Simulation summary

With HSE06 hybrid DFT, we obtain for GeSi6C (P3m1) (+1.5% biaxial strain in the (0001) plane) a lowest zone-center optical phonon frequency (negative if imaginary) of 68.23 cm-1.

With HSE06 hybrid DFT, we obtain for Zr4STe7 (P3m1) (remark: doubtful: it includes the strain energy of another functional's geometry) an E_form of -1.01 eV per atom.

Calculations on BaPdInSn2 (I4mm) with r2SCAN meta-GGA yield a bulk resistivity at room temperature of 23.8 μΩ-cm.

With DFT (PBEsol), we obtain for Ga4BAs3Sb2 (Cm) (remark: doubtful: the gap is so narrow that the bands may be inverted) an electron effective mass of 0.19 m₀.

Calculations on Au4Al3 (I4/mmm) with r2SCAN+SOC yield a cell volume per atom of 16.3 Å^3/atom.

Calculations on Cd2HgZn3S6 (P3m1) with MACE-MPA-0+D3(BJ) (machine-learned potential) yield an E_form of -0.67 eV per atom.

With r2SCAN meta-GGA, we obtain for Al8PAs6Sb (R3m) a direction-averaged hole mass mh (harmonic mean) of 0.303 m₀.

Calculations on La2Ag2ZnHgGa4 (C222) with MACE-MPA-0 (machine-learned potential) yield a Hill shear modulus of 32.08 GPa, a Young's modulus E in the Hill approximation of 83.67 GPa, an ω_max(Γ) of the simulation cell of 213.6 cm-1, an E_mix (ref. LaAgZnGa2 and LaAgHgGa2, both I-4m2) of -1.566 meV/atom, a polycrystalline Poisson's ratio ν (Hill average) of 0.304 and a vL (polycrystal) of 3.776 km/s.

Calculations on NaS (P-6m2) with DFT (PBEsol) yield a cell volume per atom of 22.2 Å^3/atom. As measured, NaS (R-3m) has a volume of 26.23 Å³/atom (diffraction).

With r2SCAN meta-GGA, we obtain for YCuZn (Cmcm) (on the lattice of YPdZn) an average nearest-neighbor distance of 2.751 Å and a mean Cu-site bond distance (CN = 11) of 2.913 Å.

With r2SCAN meta-GGA, we obtain for CaPd2Zn2 (I4/mmm) a volumetric mass density of 6.822 g/cc, an average nearest-neighbor distance of 2.654 Å, a lattice parameter a of 4.092 Å, a c-axis length of 11.16 Å and a mean Pd-site bond distance (CN = 5) of 2.544 Å.

Calculations on InFeF6 (P-1) (-0.5% uniaxial strain along [11-20]) with PBEsol0 yield a net magnetic moment μ of 0.00 μB/atom.

With HSE06 hybrid DFT, we obtain for TaPd2Ni (P4/mmm) a lowest zone-center optical phonon frequency (negative if imaginary) of 100.8 cm-1.

With PET-OMat-S+D3(BJ) (machine-learned potential), we obtain for LiScS2 (P-3m1) an E_form of -1.92 eV per atom.

Calculations on MgCd3Zn2Se6 (P1) with HSE06 hybrid DFT (remark: doubtful: it includes the strain energy of another functional's geometry) yield an E_mix (ref. Mg2ZnSe3 and Cd2ZnSe3, both Cc) of 0.481 meV/atom.

Calculations on Sr2PdPtAs2 (Pc) with DFT (PBEsol) yield an E_form of -1.00 eV per atom.

Calculations on BaMgB2O5 (C2) (-1% biaxial strain in the (100) plane) with DFT (PBEsol) yield a cell volume per atom of 12.8 Å^3/atom.

Calculations on NaHSe (Amm2) with RPA@r2SCAN (remark: doubtful: it includes the strain energy of another functional's geometry) yield an E_form of -0.67 eV per atom. Experiment gives NaHSe (II, R-3m) a formation enthalpy of -27.8 kcal/mol.

Calculations on CdTiSeO6 (P312) (on the lattice of CdTiTeO6) with HSE06 hybrid DFT yield a lowest zone-center optical phonon frequency (negative if imaginary) of 82.11 cm-1.

Calculations on BeSnGe2P4 (I-4) with HSE06 hybrid DFT yield a cell volume per atom of 20.5 Å^3/atom.

With OFR2, we obtain for Ta5Pd2 (I4/mmm) (+2.4% biaxial strain in the (001) plane) an electronic density of states near the Fermi level (within about 0.2 eV) of 0.895 states/eV per atom, a strain energy of 15.51 meV/atom and a direction-averaged in-plane stress σip (positive for tension) of 5.623 GPa.

Calculations on SrMgGa3 (I-4m2) with vdW-DF3-opt1 yield an electronic density of states near the Fermi level (within about 0.2 eV) of 0.267 states/eV per atom.

Calculations on Ti4PSb3 (Cmmm) with r2SCAN meta-GGA yield a bulk modulus of 102 GPa.

Calculations on Ag2SiTe3 (Imm2) with PET-OMat-S (machine-learned potential) (remark: metallic, and in good metals electrons carry most of the heat; the lattice part leaves out scattering by electrons, so may be too high) yield a lowest zone-center optical phonon frequency (negative if imaginary) of 28.54 cm-1, an average κL at 300 K of 0.949 W/m·K and a mean phonon thermal conductivity κph at 300 K, excluding phonon-isotope scattering of 0.954 W/m·K.

Calculations on LiSbS2 (Pnma) with DSH yield a calculated minimum direct band gap of 2.707 eV.

Calculations on LiAuAs2 (C2/m) with r2SCAN meta-GGA yield an electron effective mass of 0.24 m₀.

Calculations on CuPt3Al8 (Pm-3m) with HSE06 hybrid DFT yield a bulk modulus of 125 GPa.

With SevenNet-l3i5 (machine-learned potential), we obtain for Hf4SnPbAs6 (I-42m) (-0.8% biaxial strain in the (100) plane) a lowest zone-center optical phonon frequency (negative if imaginary) of 18.39 cm-1.

With HSE06+D3(BJ), we obtain for α-NSe (at 0.5 GPa) (remark: without LO-TO splitting) a maximum zone-center phonon frequency (no LO-TO splitting) of 852 cm-1.

With PET-OMat-S (machine-learned potential), we obtain for Sc2ZnAl3 (R-3m) (-0.75% biaxial strain in the (0001) plane) a cell volume per atom of 17.6 Å^3/atom.

With HISS, we obtain for ordered Si0.5Ge0.5C (Ama2) an electronic density of states near the Fermi level (within about 0.4 eV) of 0.183 states/eV per atom and an ω_max(Γ) of the simulation cell of 1302 cm-1.

Calculations on Mg2SbAs3 (C2) with SevenNet-0 (machine-learned potential) yield a cell volume per atom of 26.3 Å^3/atom.